[WC] tetragonal IrTi, -2.4% strain along the [001] axis, no transverse cell relaxation (remark: doubtful): energy difference ΔE with respect to the unstrained lattice = 10.64 meV atom⁻¹
[GGA-PBEsol] CSnY2 (P63/mmc) (remark: without LO-TO splitting): maximum zone-center phonon frequency (no LO-TO splitting) = 492 cm⁻¹
[GGA-PBEsol] Ag4Au2Sn3 (P-1): average DOS within approximately ±0.2 eV of the Fermi level = 0.331 states/eV per atom
[HSE06 hybrid DFT] As2O6Ra (P-31m) (remark: doubtful): hole eff. mass (directional harmonic avg.) = 1.795 m₀
[RPA@r²SCAN] NSc2Sn (P63/mmc): formation energy per atom = -1.34 eV/atom
[PET-OMAD-S (machine-learned potential)] Ca4NiSe6 (R-3c) (remark: without LO-TO splitting): maximum zone-center phonon frequency (no LO-TO splitting) = 236 cm⁻¹
[r2SCAN meta-GGA] Cu2HgPbSe2Te2 (C2), -1% [001] uniaxial strain: average DOS within approximately ±0.2 eV of the Fermi level = 0.245 states/eV per atom, energy difference ΔE with respect to the unstrained lattice = 0.276 meV atom⁻¹, uniaxial normal stress (compression negative) = -0.294 GPa
[r²SCAN+rVV10] CdK2SiTe4 (Fmm2), (010) in-plane biaxial strain of +1.5%: V/N = 33.0 Å³ per atom
[r²SCAN0] AlAs6BGa4 (P3m1), keeping the Ga4AlBP6 lattice: calculated electronic band gap = 1.90 eV
[r2SCAN meta-GGA] AsBaK (F-43m): bulk elastic modulus = 24 GPa
[PET-MAD-S 1.6 (machine-learned potential)] AgBiCsRb (Ama2): wavenumber of the lowest-lying optical phonon at the Brillouin zone centre (negative if imaginary) = 24.46 cm⁻¹
[HSE06 hybrid DFT] Sr2AgBi (P4/mmm), started as P4/mmm (form 2) (remark: doubtful: it includes the strain energy of another functional's geometry): formation energy per atom = -0.64 eV/atom
[r2SCAN meta-GGA] Co2AgCu2In (P3m1) (remark: doubtful: it includes the strain energy of another functional's geometry): formation energy per atom = 0.31 eV/atom
[GGA-PBEsol] CHf2N4Ti3 (I4mm), (110) in-plane biaxial strain of -2%: a = 3.066 Å, cell parameter along the c axis = 21.40 Å, density = 9.393 g/cm³, average distance from each atom to its closest neighbor = 2.075 Å, min. C–1NN distance = 2.053 Å, maximum first-shell bond length around carbon = 2.198 Å
[DFT-LDA] C2SSnTa4 (P-6m2): calculated electronic band gap = 0.00 eV
[r2SCAN meta-GGA] Ag4CdLa5 (P4/mmm), (001) in-plane biaxial strain of +1% (remark: doubtful): energy difference ΔE with respect to the unstrained lattice = 0.923 meV atom⁻¹
[GGA-PBEsol] B2FeInO6 (R-3), magnetic ordering: UUD: net spin moment = 0.17 μB per atom
[GGA-PBEsol] Al4GaNP4 (Imm2), -2% [001] uniaxial strain: me* = 0.19 m₀
[PBE0] CsNaGeF6 (P312): calculated direct gap Eg,dir = 9.065 eV
[GGA-PBEsol] InGa2Al2P5 (I-4m2), -1.5% biaxial strain in the (001) plane (remark: doubtful): average high-frequency dielectric constant = 9.769, isotropically averaged refractive index n(λ → ∞) = 3.126
[TM] K2NiF4-type Ca2SiO4 (I4/mmm): V/N = 10.7 Å³ per atom; vs experiment: Ca2SiO4 (P21/c): volume = 12.32 Å³/atom (diffraction)
[HSE06 hybrid DFT] Cl6Ge2Pb (C2/m), -2% [100] uniaxial strain: calculated direct gap Eg,dir = 3.707 eV, hole eff. mass (directional harmonic avg.) = 2.382 m₀
[r²SCAN+D3(BJ)] MoS2Se2V (R3m): net spin moment = 0.15 μB per atom
[TPSS] Ca4NbO9Ta (P3c1) (remark: doubtful: it includes the strain energy of another functional's geometry): formation energy per atom = -3.06 eV/atom
[GAM] Br3In2Na (Immm) (remark: without LO-TO splitting): maximum zone-center phonon frequency (no LO-TO splitting) = 122 cm⁻¹
[r²SCAN+rVV10] In2Mn3Si (Cmmm): average DOS within approximately ±0.2 eV of the Fermi level = 0.350 states/eV per atom, spin polarization ratio near the Fermi energy = -31.71 %
[PBEsol+DMFT] Fe5Ga (P4/mmm): highest long-lived on-site d-electron moment in the paramagnetic (PM) phase = 2.151 Bohr magnetons, max. d-shell μ_inst = 2.532 Bohr magnetons
[PET-OMat-S (machine-learned potential)] VPdN2 (I-42d): wavenumber of the lowest-lying optical phonon at the Brillouin zone centre (negative if imaginary) = 54.70 cm⁻¹
[HSE06 hybrid DFT] Mg2S3TeZn2 (R3m): calculated direct gap Eg,dir = 1.258 eV
[r2SCAN meta-GGA] AgCu3Ga4Pt8 (Immm), external pressure of 5 GPa: maximum first-shell bond length around copper = 2.941 Å, relative volume variation = -2.235 %
[WC] Sc3As2Se (P63/mmc), on the lattice of Sc3As2Te: average DOS within approximately ±0.4 eV of the Fermi level = 0.362 states/eV per atom
[HSE06 hybrid DFT] AsCr2 (Fm-3m) (remark: not the ground state; doubtful): bulk elastic modulus = 73 GPa